formula & space group & case & theory & remark & calculated energy band gap [eV] & experiment \\
\hline
TaW$_2$Mo & C2/m & - & HISS & - & 0.00 & - \\
K$_2$ScSbTe$_3$S & Pm & -1.2% uniaxial strain along [001] & HSE06 hybrid DFT & - & 1.91 & - \\
YCrSi & P4/nmm & - & r2SCAN meta-GGA & not the ground state; doubtful & 0.00 & - \\
SrZn2GaGe & Imm2 & - & HISS & - & 0.00 & - \\
Ba$_3$In$_4$O$_9$ & R$\bar{3}$ & on the lattice of Ba3Sc4O9 & DD-r2SCANH & - & 4.51 & - \\
In2Br4ICl & Cm & on the lattice of Sc2Br4ICl & r2SCAN+rVV10 & - & 2.68 & - \\
ScTaC$_2$ & R$\bar{3}$m & - & HSE06 hybrid DFT & - & 0.00 & - \\
β-HgS & F$\bar{4}$3m & - & HSE06 hybrid DFT & - & 0.46 & HgS (F-43m): optical gap 0.54 eV (film, absorption edge from transmission and reflection) \\